crystal & symmetry & system & lab value & theory & remark & result \\
\hline
triclinic Ag₆BiSbS₄Se₄ & P1 & - & - & PBEsol & - & density of states within about 0.4 eV of the Fermi energy 0.429 states/eV per atom \\
BaCu2Se2 & Pnma & +3% biaxial strain in the (001) plane, other dimensions held & unstrained BaCu2Se2 (Pnma): band gap 1.8 eV (powder, 295 K, diffuse reflectance) & M06-HF & - & theoretical E_g 7.1 eV \\
monoclinic ruthenium tetraoxide & C2/c & - & - & HSE06+D3 & - & theoretical E_g 3.9 eV \\
tetragonal Ca₃HfTiO₇ & I4mm & at 12 GPa & - & GW (G0W0 from r2SCAN) & - & theoretical E_g 3.9 eV \\
cubic Co₂FeSi & Fm3̄m & - & ordered moment 2.6 μB (L2_1 full Heusler, for Fe, 300 K, XMCD at L2) & LDA & - & average Fermi velocity 1.922 10⁵ m/s; spin polarisation in the vicinity of the Fermi level -72.14 %; maximum local spin moment 2.685 μ_B \\
orthorhombic FeCuSi & Cmcm & - & - & LDA & doubtful: it includes the strain energy of another functional's geometry & E_form -0.2 eV/atom \\
LaPd4Al3 & C2/m & - & - & TM & doubtful: it includes the strain energy of another functional's geometry & E_form -0.8 eV/atom \\
hexagonal Cr₂AlN & P6₃/mmc & - & - & AM05 & - & density of states within about 0.2 eV of the Fermi energy 1.133 states/eV per atom; spin polarisation in the vicinity of the Fermi level 44.56 %; maximum local spin moment 1.288 μ_B \\
tetragonal Bi₂VAsO₈ & I4̄ & - & - & SCAN & - & E_form -1.8 eV/atom \\
monoclinic Pt₂NiCu₂Al₅ & Cm & - & - & r2SCAN & - & density of states within about 0.2 eV of the Fermi energy 0.260 states/eV per atom \\
monoclinic W₆Si₃C₂N & P2 & +1% biaxial strain in the (001) plane & - & SCAN & - & density of states within about 0.4 eV of the Fermi energy 0.429 states/eV per atom \\
Ca3Ga2O6 & I4/mmm & +2% uniaxial strain along [100] & - & GW (G0W0 from PBE) & - & theoretical E_g 3.1 eV \\
hexagonal La₂PdNiBi₂ & P6̄m2 & - & - & PET-OMat-S (machine-learned potential) & - & E_form -0.7 eV/atom \\
NiAg4 & Immm & - & - & PBEsol & without LO-TO splitting & top zone-centre optical mode 193 cm-1 \\
KBe4As2P & C2/m & - & - & HSE06 & - & V/N 17 Å³/atom \\
orthorhombic Sn₃WN₆ & Cmc2₁ & - & - & r2SCAN & - & V/N 13 Å³/atom \\
tetragonal SrAu₂Ga₂ & P4/nmm & - & - & PBEsol & - & incompressibility 80 GPa \\
trigonal NbW₂MoS₈ & P3m1 & +2.4% uniaxial strain along [1-100] & - & r2SCAN+rVV10 & - & a 3.265 Å; length of lattice vector c 24.68 Å; crystallographic density D_x 6.017 g/cm³; average nearest-neighbor distance 2.422 Å; min. S–1NN distance 2.411 Å; longest S bond length in the first coordination shell 2.462 Å \\
tetragonal U₃Si₂C₂ & I4/mmm & - & - & HISS & doubtful: it relaxed to a cell whose proportions differ from the given one's by over 8% & V/N 18 Å³/atom \\
rhombohedral CoCu & R3̄m & at 2 GPa & - & PBEsol & - & magnetic moment 0.8 μB per atom \\
Y2Cu4As5 & I4/mmm & +1.6% uniaxial strain along [110] & - & r2SCAN+SOC & - & density of states within about 0.4 eV of the Fermi energy 0.299 states/eV per atom; strain-induced change in total energy 1.655 meV per atom; longitudinal stress in uniaxial tension (+) or compression (−) 1.650 GPa \\
trigonal Hg₃Zn₃SSe₅ & P3m1 & - & - & HSE06 & - & theoretical E_g 0.6 eV \\
tetragonal Cu₆InGe & P4/mmm & - & - & LDA & - & theoretical E_g 0.0 eV \\
orthorhombic TaRh₃Co₃Al & Amm2 & +0.75% shear strain between [001] and [010] & - & AM05 & - & theoretical E_g 0.0 eV \\
rhombohedral K₅H₄Br & R3̄m & - & - & PBEsol & - & median photon energy hν for optical transitions 6.712 eV \\
cubic PuIn₂ & Fd3̄m & - & - & mBEEF & - & magnetic moment 2.1 μB per atom \\
rhombohedral Hf₅C₄N & R3̄m & - & - & SevenNet-0 (machine-learned potential) & - & E_form -1.2 eV/atom \\
trigonal AuPd₂NiSn₂ & P3m1 & - & - & HSE06 & - & theoretical E_g 0.0 eV \\
orthorhombic Ir₂Pb & Pnma & on the lattice of Ir2Sn & - & PBEsol & - & θ_D from the mean sound velocity 262.2 K \\
Mo5Ni2 & C2/m & - & - & r2SCAN & - & crystallographic density D_x 9.901 g/cm³; average nearest-neighbor distance 2.590 Å; a 12.45 Å; b 2.601 Å; length of lattice vector c 6.732 Å; conventional-cell β 113.2 ° \\
cubic disodium hexachlorostannate & Fm3̄m & - & - & BLYP & - & conduction-band effective mass 0.48 m0 \\
monoclinic Mo₅Fe & C2/m & - & - & LDA & - & density of states within about 0.2 eV of the Fermi energy 0.852 states/eV per atom; spin polarisation in the vicinity of the Fermi level 25.37 %; maximum local spin moment 2.240 μ_B \\